Simulation summary

Within WC, YFe3GaBi (space group P-6m2) (remark: not the ground state) is found to have a magnetization M of 0.86 μB per atom.

monoclinic Li3Cr2SbO6 (space group C2/m) was studied in r2SCAN, where its magnetization M equals 0.00 μB per atom.

Within BLYP, rhombohedral TiTaO4 (space group R-3m) is found to have a magnetization M of 0.16 μB per atom.

Within PBE, Co2NiAl (space group Pmmm) (on the lattice of Co2PtAl) is found to have a magnetization M of 0.75 μB per atom.

Within PBEsol, tetragonal CrN (space group I4/mmm) (-2.4% isotropic strain within the (100) plane) is found to have a magnetization M of 0.00 μB per atom.

Heusler FeCo2Ge (pressure: 7.5 GPa) was studied in PBE, where its magnetization M equals 1.37 μB per atom. When FeCo2Ge (Fm-3m) at ambient pressure is measured, the saturation moment per atom is 1.498 μB (polycrystal, saturation magnetization).

spinel MgCr2O4 (uniaxial strain ∥ [111]: -2.4%, transverse dimensions constant) was studied in PBEsol (remark: not the ground state), where its magnetization M equals 0.86 μB per atom.

CaCu5-type ThCo5 was studied in r2SCAN, where its magnetization M equals 1.14 μB per atom. When ThCo5 (P6/mmm) is measured, the saturation moment per atom is 0.783 μB (0 K).

Within mBJ, orthorhombic MnSiN2 (space group Pna2_1) is found to have a magnetization M of 0.00 μB per atom.

CoAl2 (space group P-3m1) was studied in PBE, where its magnetization M equals 0.18 μB per atom.

Within PBE0, tetragonal KNaNiF4 (space group I4mm) is found to have a magnetization M of 0.00 μB per atom.

Li2MnSeO6 (space group Pnn2) was studied in r2SCAN, where its magnetization M equals 0.30 μB per atom.